1. tetragonal BaCuTeF (space group #129): LDA crystal density 6.788 g cm⁻³, average nearest-neighbor distance ⟨dNN⟩ 2.606 Å, cell parameter a 4.320 Å, lattice constant c 9.108 Å, average Te-site bond length (4 nearest neighbors) 2.617 Å [measured: a = 4.43, c = 9.371 Å (cell quoted from ICSD entry 245624)]
2. orthorhombic MnFePtNi (space group #25), (010)-plane biaxial strain: +3%: PBE (remark: doubtful) DOS within ~0.4 eV of EF 0.929 states/eV per atom, largest local magnetic moment (spin contribution) 3.567 μB, elastic strain energy 9.409 meV/atom, average in-plane normal stress (+ tensile, − compressive) 3.692 GPa
3. AsGa2AlN4 (space group P-42m): PBEsol (remark: without LO-TO splitting) ω_max(Γ) 636 cm-1
4. barium monoferrite (BaFe₂S₄) (space group #87), -1% [100] uniaxial strain: PBE largest local magnetic moment (spin contribution) 2.592 μB, elastic strain energy 0.233 meV/atom, uniaxial normal stress (compression negative) -0.278 GPa
5. cubic Ag₃Hg (space group #221), lattice parameters set to Ti₃Hg values: PBEsol C44 52.71 GPa, Voigt-Reuss-Hill Poisson ratio ν_VRH 0.386, longitudinal sound velocity vl (polycrystalline) 3.762 km s⁻¹, polycrystalline transverse sound velocity 1.623 km s⁻¹, Debye temperature (elastic) 212.5 K
6. Cd7HgSe8 (space group P3m1): PET-OMat-S (machine-learned potential) K0 44 GPa
7. orthorhombic ordered W₀.₂₅Mo₀.₇₅Te₂ (space group #44), +2% (010) biaxial strain, out-of-plane dimension fixed: rev-vdW-DF2 average nearest-neighbor distance ⟨dNN⟩ 2.747 Å, shortest center-to-vertex distance in the Te coordination polyhedron 2.746 Å, distance from tellurium to the furthest atom in its first coordination sphere 2.750 Å
8. orthorhombic Ba₂FeNbO₆ (space group #38), spin-polarized, FM: PBE magnetic moment per atom 0.4 μB per atom